## InGa2Al2P5 in Cm
PET-MAD-S 1.6+D3(BJ) (machine-learned potential) results
Hill-averaged shear modulus G_H: 44.72 GPa
Hill-averaged Young's modulus: 112.7 GPa
VRH Poisson's ratio: 0.261
estimated Vickers hardness (empirical correlation): 6.753 GPa
aggregate compressional wave velocity V_P: 6.146 km/s
speed of sound (shear waves, polycrystal): 3.498 km/s

## VWSe4, sheet
WC results
remark: doubtful
net magnetization: 0.00 μB per atom

## α-germanium(II) telluride, -1.5% (11-20) biaxial strain, out-of-plane dimension fixed
DFT (PBEsol) results
calculated smallest direct gap: 0.384 eV

## sodium nickel dioxide in Cmcm, spins antiparallel between neighbouring (010) planes
DFT (LDA) results
remark: doubtful: it includes the strain energy of another functional's geometry
total energy relative to the FM-initialised calculation: 30.55 meV per Ni atom

## InAlSb2 in P-4m2, -2.25% biaxial strain in the (001) plane, other dimensions held
PET-MAD-S 1.6 (machine-learned potential) results
elastic strain energy: 10.89 meV/atom
mean biaxial stress (tension positive): -2.527 GPa

## InGa4P3As2 in R3m, +2% biaxial strain in the (10-10) plane
DFT (PBEsol) results
cell volume per atom: 22.8 Å^3/atom

## tantalum tungsten titanium carbide Ta2W2TiC5 in I4/mmm
DFT (r2SCAN) results
cell volume per atom: 10.6 Å^3/atom

## pyrite-type tin(IV) oxide
PET-OMat-S+D3(BJ) (machine-learned potential) results
cell volume per atom: 11.4 Å^3/atom
experiment: SnO2 (P42/mnm): volume = 11.92 Å³/atom (diffraction)

## ordered CuGa0.5Al0.5O2 in P2/m, under 5 GPa
PBE+D3 results
average electron effective mass: 0.54 m₀

## Ru-Rh-Co compound RuRhCo2 in P3m1, under biaxial strain of +1.5% in the (0001) plane
rSCAN results
calculated band gap E_g: 0.00 eV

## scandium indium gallium oxide ScInGa2O6 in P-3m1
DFT (LDA) results
average electron effective mass: 0.28 m₀

## Sr2CaTi2O7 in I4mm, +1.5% shear strain between [001] and [110]
vdW-DF-C09 results
remark: doubtful: the cells may differ in a second way, such as a distortion that only some of them made, so their differences needn't come from the stated change
calculated smallest direct gap: 2.228 eV

## RuSbAs in Pmn2_1, under biaxial strain of +2% in the (010) plane
DFT (PBE) results
elastic strain energy: 13.17 meV/atom
mean biaxial stress (tension positive): 5.257 GPa

## CsNaGeF6 in F-43m, constrained to the NaTlGeF6 lattice
PET-MAD-S 1.6 (machine-learned potential) results
lowest optical phonon frequency at Γ (imaginary shown as negative): 108.4 cm-1

## ordered Hf0.25Zr0.75Si0.5Ge0.5 in Pm
DFT (PBE) results
ρ: 7.450 g/cm3
mean nearest-neighbour distance: 2.654 angstrom
unit cell dimension a: 5.357 angstrom
lattice parameter b: 3.862 angstrom
unit-cell parameter c: 7.041 angstrom
β (conventional cell): 90.08 degrees

## zirconium molybdenum sulfide ZrMoS4, two-dimensional (2D) nanosheet
optB88-vdW results
density of states N(E) averaged over approximately E_F ± 0.2 eV: 0.629 states/eV per atom

## titanium vanadium oxide TiVO4 in Pmmm, -1.5% (001) biaxial strain, out-of-plane dimension fixed
DFT (PBE) results
density of states N(E) averaged over approximately E_F ± 0.4 eV: 0.376 states/eV per atom
spin polarization P close to the Fermi level: 88.68 %
maximum atom-resolved spin moment: 1.026 Bohr magnetons
mean biaxial stress (tension positive): -9.667 GPa

## ordered PbS0.5Te0.5 in P4/nmm, under 3 GPa
DFT (r2SCAN) results
cell volume per atom: 29.3 Å^3/atom

## Al3P2As in P3m1, uniaxially strained by -1% along [0001]
DFT (PBEsol) results
elastic strain energy: 0.998 meV/atom
uniaxial normal stress (compression negative): -1.464 GPa

## hexagonal trirubidium antimonide in P6_3/mmc, under uniaxial strain of -4.5% in the [1-100] direction, other dimensions fixed
revPBE+D3 results
lowest optical phonon frequency at Γ (imaginary shown as negative): 31.28 cm-1

## ordered Ga0.5Al0.5P0.75As0.25 in Pm, under biaxial strain of +1.2% in the (100) plane
HSE06@PBE results
calculated band gap E_g: 2.02 eV

## Al2InBP4 in P3m1, under uniaxial strain of +1.5% in the [0001] direction, other dimensions fixed
DFT (PBEsol) results
lowest optical phonon frequency at Γ (imaginary shown as negative): 52.37 cm-1

## NiO in R-3m
PET-OMat-S (machine-learned potential) results
B_0: 178 GPa
experiment: bulk modulus = 170.99 GPa (trigonal, single crystal, 296 K, isothermal, Hill average, ultrasonic pulse)

## Mg4NSbBr2 in I-4m2
DFT (PBEsol) results
unit cell dimension a: 5.281 angstrom
unit-cell parameter c: 11.95 angstrom
ρ: 3.915 g/cm3
mean nearest-neighbour distance: 2.449 angstrom

## HfGe4SiN8 in R3m
DFT (PBEsol) results
second-order elastic constant C13: 127.8 GPa
second-order elastic constant C33: 435.6 GPa
second-order elastic constant C44: 105.2 GPa
VRH Poisson's ratio: 0.281
aggregate compressional wave velocity V_P: 7.479 km/s
speed of sound (shear waves, polycrystal): 4.125 km/s

## FeNiHgPb in P4mm
DFT (PBEsol) results
unit cell dimension a: 3.186 angstrom
unit-cell parameter c: 6.547 angstrom
ρ: 13.05 g/cm3
mean nearest-neighbour distance: 2.735 angstrom

## NbTaC2 in P4/mmm
PET-OMat-S (machine-learned potential) results
remark: without LO-TO splitting
highest optical phonon frequency at Γ: 573 cm-1

## lanthanum hexaboride in Pm-3m
PW91 results
density of states N(E) averaged over approximately E_F ± 0.2 eV: 0.130 states/eV per atom

## Ca-Ag compound CaAg in Cmcm
DFT (r2SCAN) results
density of states N(E) averaged over approximately E_F ± 0.2 eV: 0.576 states/eV per atom
melting temperature T_m: 904.8 K
experiment: melting point = 938 K (Congruent melting point)

## HgBe3S2Se2 in Pmm2
DFT (LDA) results
average electron effective mass: 0.24 m₀

## Zr2TiMoS8 in P2/m
rev-vdW-DF2 results
ρ: 4.034 g/cm3
mean nearest-neighbour distance: 2.463 angstrom
unit cell dimension a: 6.019 angstrom
lattice parameter b: 3.465 angstrom
unit-cell parameter c: 11.50 angstrom
β (conventional cell): 90.22 degrees

## baddeleyite titanium(IV) oxide
WC results
calculated band gap E_g: 2.22 eV
experiment: TiO2 (tetragonal): band gap = 3.05 eV